{"compound": "Mn4YBaP4", "space_group": "P4/mmm", "system": "at 4.5 gigapascals", "method": "HSE06", "remark": "doubtful: the cell isn't fully relaxed", "calculated electronic band gap [eV]": 0.00}
{"compound": "Sn2TiO4", "space_group": "P42/mbc", "system": "-3% uniaxial strain along [110]", "measured": "Sn2TiO4 (P42/mbc): optical gap = 1.5 eV (roughly, the onset of the photovoltage, at an unstated temperature, by surface photovoltage spectroscopy, on a powder)", "method": "HSE06", "calculated electronic band gap [eV]": 1.90}
{"compound": "Ga4Ca3Si2", "space_group": "C2/m", "system": "uniaxially strained by +2% along [100]", "method": "r2SCAN", "calculated electronic band gap [eV]": 0.00}
{"compound": "Fe7Pd3", "space_group": "C2/m", "system": "non-spin-polarized", "method": "r2SCAN+rVV10", "calculated electronic band gap [eV]": 0.00}
{"compound": "ZnBiPTe", "space_group": "R-3m", "method": "SCAN+rVV10", "calculated electronic band gap [eV]": 0.46}
{"compound": "antiperovskite Li3SeH", "system": "(111) biaxial strain, ε = +0.5%", "method": "r2SCAN", "calculated electronic band gap [eV]": 4.33}
{"compound": "C6H4ClNO2", "space_group": "P1", "system": "at 2 gigapascals", "method": "DD-r2SCANH", "calculated electronic band gap [eV]": 5.31}
{"compound": "Ta2Nb4As3Bi3", "space_group": "Cm", "system": "(100) biaxial strain, ε = -1.5%", "method": "PBEsol", "calculated electronic band gap [eV]": 0.00}
{"compound": "GaCrF6", "space_group": "R-3", "system": "at the lattice parameters of CrAlF6", "method": "QSGW", "calculated electronic band gap [eV]": 9.95}
{"compound": "CH3Br", "space_group": "P2_1/c", "system": "at the lattice parameters of CH3Cl", "method": "HSE06+D3(BJ)", "calculated electronic band gap [eV]": 5.76}
{"compound": "Ti2HfBa3O9", "space_group": "Amm2", "system": "(010) biaxial strain, ε = -0.75%", "method": "PBEsol", "calculated electronic band gap [eV]": 2.55}
{"compound": "Li14P2N6O3", "space_group": "P-3", "method": "HSE06@PBE", "calculated electronic band gap [eV]": 5.19}
{"compound": "L10 CuAu", "space_group": "P4/mmm", "system": "uniaxially strained by +0.8% along [110]", "method": "TPSS", "calculated electronic band gap [eV]": 0.00}
{"compound": "foordite (Nb2SnO6)", "measured": "optical gap = 2.3 eV (powder, diffuse reflectance)", "method": "HSE06", "calculated electronic band gap [eV]": 2.51}
{"compound": "Cu2Pb2PBi3", "space_group": "C2", "method": "r2SCAN", "calculated electronic band gap [eV]": 0.00}
{"compound": "CrB-type CoY", "method": "MVS", "calculated electronic band gap [eV]": 0.00}
{"compound": "SrMg2As2O8", "space_group": "P-3", "method": "AM05", "calculated electronic band gap [eV]": 3.52}
{"compound": "W2N3", "space_group": "P63/mmc", "method": "optB88-vdW", "calculated electronic band gap [eV]": 0.00}
{"compound": "ordered Ba0.25Sr0.25Ca0.5ZnSi", "space_group": "C2/m", "method": "WC", "calculated electronic band gap [eV]": 0.00}
{"compound": "NaCu2VS4", "space_group": "P-42m", "system": "+1.2% uniaxial strain along [110]", "method": "PBEsol", "calculated electronic band gap [eV]": 0.95}
{"compound": "VMoReSe5Te", "space_group": "Cm", "system": "[010]–[100] shear strain: +3.6%", "method": "HSE06+D3", "remark": "doubtful: the k-points may have missed a band edge, or a crossing of bands", "calculated electronic band gap [eV]": 1.22}
{"compound": "Bi2Ti6O", "space_group": "C2/m", "method": "LDA", "calculated electronic band gap [eV]": 0.00}
{"compound": "C2H4S2", "space_group": "Pna21", "system": "at 3 GPa", "method": "HSE06+D3", "calculated electronic band gap [eV]": 2.79}
{"compound": "Ti4Sn3SrO12", "space_group": "Amm2", "system": "at 16 gigapascals", "method": "MVS", "calculated electronic band gap [eV]": 0.62}
{"compound": "ZrS2", "space_group": "P63mc", "system": "+1% biaxial strain in the (0001) plane", "measured": "unstrained ZrS2 (phase not stated): band gap = 1.68 eV (single crystal, 298 K, indirect, E perpendicular to c, optical transmission)", "method": "HSE06+D3", "calculated electronic band gap [eV]": 1.95}
{"compound": "Zr27O49", "space_group": "P3m1", "system": "(11-20) biaxial strain, ε = -0.8%", "method": "HSE06", "calculated electronic band gap [eV]": 0.47}
{"compound": "PbSrTe2", "space_group": "P4/mmm", "method": "B3PW91", "calculated electronic band gap [eV]": 2.00}
{"compound": "C6H12Te2", "space_group": "P-1", "method": "r2SCAN+D3(BJ)", "calculated electronic band gap [eV]": 1.11}
{"compound": "AlBiCu2Se4", "space_group": "I-42m", "system": "at the lattice parameters of Cu2TlAlSe4", "method": "N12", "calculated electronic band gap [eV]": 0.33}
{"compound": "RbIBr", "space_group": "Cm", "method": "HSE06", "calculated electronic band gap [eV]": 1.90}
{"compound": "PbNb6S16", "space_group": "Amm2", "method": "PBEsol", "calculated electronic band gap [eV]": 0.00}
{"compound": "cubic GeTe", "space_group": "Fm-3m", "system": "at 4 gigapascals", "measured": "GeTe (amorphous) at ambient pressure: optical gap = 0.7 eV (amorphous)", "method": "HSEsol", "remark": "doubtful: the result may have an error that comes from the set-up or the analysis", "calculated electronic band gap [eV]": 0.18}